Calculated properties

| compound | space group | system | experiment | theory | calculated smallest direct gap [eV] |
|---|---|---|---|---|---|
| MgGeBr5Cl | - | ultrathin sheet | - | HSE06@PBE | 2.815 |
| trigonal Al3P2As | P3m1 | uniaxial [0001] strain of +1% | - | HSE06@PBE | 3.257 |
| ordered Sb2S1.5Se1.5 | - | ultrathin sheet | - | DFT (r2SCAN) | 1.462 |
| fluorite magnesium fluoride | - | - | MgF2 (P42/mnm): band gap = 12.2 eV | r²SCAN+D3(BJ) | 8.171 |
| rhombohedral InGaO3 | R-3 | (0001) in-plane biaxial strain of +1%, no out-of-plane cell relaxation | unstrained InGaO3 (β-Ga2O3 type, C2/m): band gap = 3.3 eV (approximate) | HSE06@PBE | 3.311 |
| cubic lead(II) sulfide | Fm-3m | constrained to the PbSe lattice | unstrained PbS (rocksalt, Fm-3m): smallest direct gap = 0.41 eV (300 K) | GW (G₀W₀@LDA) | 1.164 |
| hexagonal lanthanum oxysulfide | P-3m1 | - | - | B3LYP | 4.941 |
| TiO2 | P42/mnm | on the lattice of SnO2 | unstrained TiO2 (anatase, I41/amd): smallest direct gap = 3.5 eV | GW (G₀W₀@PBE) | 2.611 |
| Mg3CdZn2O6 | Cm | +2.4% biaxial strain in the (001) plane, other dimensions held | - | HSE06@PBE | 3.044 |
| rhombohedral ZrRuN2 | R-3m | strained +2.4% in shear between [0001] and [1-100] | - | HSE06@PBE | 1.811 |
| Na3BaLuSe4 | P-43m | +1.5% uniaxial strain along [001] | - | DFT (r2SCAN) | 3.078 |
| trigonal SnSi5C6 | P3m1 | - | - | DFT (PBE) | 2.449 |
| rhombohedral Sc2In2Al3N7 | R3m | ε_biax = -1.5% in the (0001) plane | - | DFT (PBEsol) | 1.388 |
| hexagonal ordered AlSe0.5S0.5 | P63mc | - | - | hybrid DFT (HSE06) | 3.135 |
| CuIn2Se3Br | P1 | - | - | DFT (PBEsol) | 0.511 |
| tetragonal ordered PbZr0.5Ti0.5O3 | P4mm | - | - | HSE03 | 3.934 |
| hexagonal diamond Si | P63/mmc | - | Si (diamond, Fd-3m): smallest direct gap = 3.4 eV (approximate) | DFT (PBEsol) | 0.962 |
| trigonal ordered Cd0.5Hg0.5S | P3m1 | uniaxial [0001] strain of +2% | - | HSE06@PBE | 1.092 |
| monoclinic ordered WS0.75Se1.25 | Pm | strained +2.4% in shear between [010] and [001] | - | GW (G₀W₀@PBE) | 1.498 |
| sodalite-type tetracalcium trialuminate | - | ε_biax = -1% in the (001) plane | - | DFT (PBE) | 3.995 |
| monoclinic ordered WSe1.5S0.5 | Cm | (100) in-plane biaxial strain of +3%, no out-of-plane cell relaxation | - | GW (G₀W₀@PBE) | 1.738 |
| HfZr2TiO8 | Cmm2 | -4.5% biaxial strain in the (001) plane, other dimensions held | - | DFT (r2SCAN) | 3.417 |
| tetragonal YGa2AlN4 | P-42m | - | - | HSE06@PBE | 3.403 |
| tetragonal ordered Mg0.5Zn0.5O | P4/mmm | - | Mg0.5Zn0.5O (alloy, P63mc): band gap = 4.5 eV (film) | GW (G₀W₀@PBE) | 4.585 |